compound  symmetry  case  functional  remark  result  observed
TaMoSe2Te2  P-6m2  (0001)-plane biaxial strain: +3.6%, cell clamped out of plane  rev-vdW-DF2  -  density of states within about 0.2 eV of the Fermi energy 0.603 states/eV per atom; average of the two in-plane principal stresses (tension taken as positive) 4.646 GPa  -
Ba2PbSnO6  P4/mmm  -  DFT (PBEsol)  doubtful  density of states within about 0.2 eV of the Fermi energy 0.054 states/eV per atom  -
Re3B  Cmcm  at 6 GPa  r2SCAN meta-GGA  -  density of states within about 0.2 eV of the Fermi energy 0.518 states/eV per atom  -
PbSiCSn  P3m1  on the lattice of GeSiCSn  DFT (PBE)  -  density of states within about 0.2 eV of the Fermi energy 0.323 states/eV per atom  -
HfNbO4  R-3m  -  DFT (PBEsol)  -  density of states within about 0.2 eV of the Fermi energy 0.991 states/eV per atom  -
Ge3C  C2/m  ε_biax = +1% in the (010) plane  r2SCAN meta-GGA  -  density of states within about 0.2 eV of the Fermi energy 0.049 states/eV per atom; ΔE vs. the undeformed cell 2.551 meV atom⁻¹; average of the two in-plane principal stresses (tension taken as positive) 2.387 GPa  -
Ni2NF  R3m  -  r2SCAN meta-GGA  -  density of states within about 0.2 eV of the Fermi energy 0.734 states/eV per atom; avg. Fermi velocity v_F 1.916 10⁵ m/s; spin polarisation in the vicinity of the Fermi level -34.59 %; largest atomic spin magnetic moment 0.726 Bohr magnetons  -
hcp Co  P6_3/mmc  ε_biax = +1.6% in the (0001) plane  AM05  -  density of states within about 0.2 eV of the Fermi energy 0.850 states/eV per atom; avg. Fermi velocity v_F 3.440 10⁵ m/s; spin polarisation in the vicinity of the Fermi level -61.44 %; largest atomic spin magnetic moment 1.550 Bohr magnetons; average of the two in-plane principal stresses (tension taken as positive) 8.102 GPa  unstrained Co (P63/mmc): ordered moment = 1.72 μB (for Co, 0 K, neutron diffraction)
Ti  Fm-3m  -  DFT (PBE)  -  density of states within about 0.2 eV of the Fermi energy 1.727 states/eV per atom; avg. Fermi velocity v_F 3.358 10⁵ m/s; G_Hill 37.17 GPa; aggregate Young's modulus Y (VRH) 100.2 GPa; C11 134.2 GPa; C12 97.71 GPa  Ti (P63/mmc): shear modulus = 43 GPa (approximate), Young's modulus = 107 GPa (>99% pure)
Nb2TiVSi4  Pmm2  -  r2SCAN meta-GGA  -  density of states within about 0.2 eV of the Fermi energy 0.425 states/eV per atom  -
ScBiFe2O6  R3  ferromagnetic  vdW-DF-cx  -  density of states within about 0.2 eV of the Fermi energy 0.512 states/eV per atom; spin polarisation in the vicinity of the Fermi level -99.85 %; largest atomic spin magnetic moment 3.606 Bohr magnetons  -
HgPbSTe  P3m1  -  PBE+D3(BJ)  -  density of states within about 0.2 eV of the Fermi energy 0.050 states/eV per atom  -
HfTaMo2  P4/mmm  -  DFT (PBEsol)  -  density of states within about 0.2 eV of the Fermi energy 1.143 states/eV per atom; avg. Fermi velocity v_F 4.885 10⁵ m/s; Drude plasma energy ħω_p averaged over directions 7.723 eV; intraband plasma frequency ω_p (E ∥ ab) 7.768 eV; ħω_p,c 7.634 eV; ρ_0λ averaged over transport directions 5.188 10⁻¹⁶ Ω m²  -
NbTaC2  P4/mmm  -  WC  -  density of states within about 0.2 eV of the Fermi energy 0.339 states/eV per atom; avg. Fermi velocity v_F 8.461 10⁵ m/s  -
AlB2-type YB2  -  -  DFT-LDA  -  density of states within about 0.2 eV of the Fermi energy 0.335 states/eV per atom; avg. Fermi velocity v_F 5.895 10⁵ m/s  -
PbGe2C  P3m1  at 1.5 GPa  r2SCAN meta-GGA  -  density of states within about 0.2 eV of the Fermi energy 0.453 states/eV per atom  -
FeNiB  Ima2  -  DFT-LDA  -  density of states within about 0.2 eV of the Fermi energy 0.853 states/eV per atom; spin polarisation in the vicinity of the Fermi level -33.99 %; largest atomic spin magnetic moment 1.580 Bohr magnetons  -
Hg2AsBr  P3m1  on the lattice of Hg2AsCl  PBE+D3(BJ)  -  density of states within about 0.2 eV of the Fermi energy 0.141 states/eV per atom  -
HfZr2N3  I4/mmm  -  DFT (PBE)  -  density of states within about 0.2 eV of the Fermi energy 0.317 states/eV per atom; Drude plasma energy ħω_p averaged over directions 7.315 eV; intraband plasma frequency ω_p (E ∥ ab) 8.128 eV; ħω_p,c 5.327 eV; ρ_0λ averaged over transport directions 8.321 10⁻¹⁶ Ω m²; basal-plane ρλ 7.091 10⁻¹⁶ Ω m²  -
Hf3Ge2  P4/mbm  -  r2SCAN meta-GGA  -  density of states within about 0.2 eV of the Fermi energy 0.598 states/eV per atom  -
In2GaNAs2  Imm2  -  PBE+D3(BJ)  -  density of states within about 0.2 eV of the Fermi energy 0.105 states/eV per atom  -
CaCu5-type LaCo5  P6/mmm  -  DFT-LDA  -  density of states within about 0.2 eV of the Fermi energy 1.690 states/eV per atom; spin polarisation in the vicinity of the Fermi level -70.78 %; largest atomic spin magnetic moment 1.400 Bohr magnetons  ordered moment = 1.76 μB (for Co, 293 K, time-of-flight neutron powder diffraction)
HfVO4  P4/mmm  -  DFT-LDA  -  density of states within about 0.2 eV of the Fermi energy 0.425 states/eV per atom; spin polarisation in the vicinity of the Fermi level 100 %; largest atomic spin magnetic moment 1.048 Bohr magnetons  -
Ni4GeSi  R-3m  -  DFT (PBEsol)  doubtful: the cell's symmetry or starting geometry may have kept it from a lower structure  density of states within about 0.2 eV of the Fermi energy 0.675 states/eV per atom  -
Sc6GaC2Bi  P4/mmm  -  DFT (PBE)  -  density of states within about 0.2 eV of the Fermi energy 0.502 states/eV per atom  -
LiCdSn  P6_3/mmc  -  r2SCAN meta-GGA  -  density of states within about 0.2 eV of the Fermi energy 0.337 states/eV per atom  -
Sn4C3Ge  P3m1  at 4 GPa  rev-vdW-DF2  -  density of states within about 0.2 eV of the Fermi energy 0.235 states/eV per atom  -
CuIn  P4/mmm  -  rSCAN  -  density of states within about 0.2 eV of the Fermi energy 0.344 states/eV per atom; avg. Fermi velocity v_F 11.57 10⁵ m/s  -
TiV  Pm-3m  -  DFT-LDA  doubtful  density of states within about 0.2 eV of the Fermi energy 2.305 states/eV per atom; avg. Fermi velocity v_F 3.024 10⁵ m/s  -
WTiO4  Imm2  -  DFT (PBEsol)  -  density of states within about 0.2 eV of the Fermi energy 0.292 states/eV per atom; G_Hill 32.50 GPa; aggregate Young's modulus Y (VRH) 86.79 GPa; Poisson's ratio ν_H in the Hill approximation 0.335; longitudinal sound velocity v_l (polycrystalline) 5.071 km/s; speed of sound (shear waves, polycrystal) 2.524 km/s  -
HfTa4C5  Immm  [001] axis strained uniaxially by +0.5%  LAK  -  density of states within about 0.2 eV of the Fermi energy 0.246 states/eV per atom  -
SnSi2  Fm-3m  -  DFT (PBEsol)  -  density of states within about 0.2 eV of the Fermi energy 0.596 states/eV per atom; avg. Fermi velocity v_F 10.89 10⁵ m/s; energy relative to the P3m1 phase 541.6 meV atom⁻¹  -